| Crystal | Symmetry | System | Functional | Result | measured |
|---|---|---|---|---|---|
| KBH8O7 | P-1 | - | MACE-MPA-0+D3(BJ) (machine-learned potential) | lowest Γ-point phonon frequency excluding acoustic modes (imaginary reported as negative) -29.31 cm^-1 | - |
| GeSiC2 | R3m | - | PBE+D3 | lowest Γ-point phonon frequency excluding acoustic modes (imaginary reported as negative) 171.8 cm^-1 | - |
| ZrSi7C8 | P3m1 | - | PBEsol | lowest Γ-point phonon frequency excluding acoustic modes (imaginary reported as negative) -40.81 cm^-1 | - |
| 4H-Ge | P63/mmc | - | PBE | lowest Γ-point phonon frequency excluding acoustic modes (imaginary reported as negative) 47.26 cm^-1 | - |
| AlLaSi | I41md | +2% biaxial strain in the (001) plane | PET-OMat-S (machine-learned potential) | lowest Γ-point phonon frequency excluding acoustic modes (imaginary reported as negative) 89.82 cm^-1 | - |
| GaInSeTe | R3m | -3% biaxial strain in the (0001) plane | PBE+D3(BJ) | lowest Γ-point phonon frequency excluding acoustic modes (imaginary reported as negative) 41.33 cm^-1 | - |
| TiZrPb2O6 | Pmm2 | - | PBE | lowest Γ-point phonon frequency excluding acoustic modes (imaginary reported as negative) 45.21 cm^-1; ⟨ε∞⟩ 6.145; polarization-averaged long-wavelength refractive index 2.479 | PbZr0.5Ti0.5O3 (alloy, P4mm): refractive index 2.54 (film, ellipsometry at 633 nm); PbZr0.5Ti0.5O3 (perovskite, P4mm): electronic permittivity 5.64 (film, spectroscopic ellipsometry) |
| ZnTe | F-43m | -1% biaxial strain in the (111) plane | PBE | lowest Γ-point phonon frequency excluding acoustic modes (imaginary reported as negative) 170.4 cm^-1 | - |
| SnS2 | - | nanosheet, +3% biaxial strain in its plane | LDA | lowest Γ-point phonon frequency excluding acoustic modes (imaginary reported as negative) 195.6 cm^-1 | - |
| InB7P5As3 | Cm | - | PET-OMAD-S (machine-learned potential) | lowest Γ-point phonon frequency excluding acoustic modes (imaginary reported as negative) 67.21 cm^-1 | - |
| TiHf2CN2 | Imm2 | - | PET-OMat-S (machine-learned potential) | lowest Γ-point phonon frequency excluding acoustic modes (imaginary reported as negative) 134.9 cm^-1 | - |
| PbMg7Se6Te2 | Amm2 | - | PET-OMat-S (machine-learned potential) | lowest Γ-point phonon frequency excluding acoustic modes (imaginary reported as negative) 23.64 cm^-1 | - |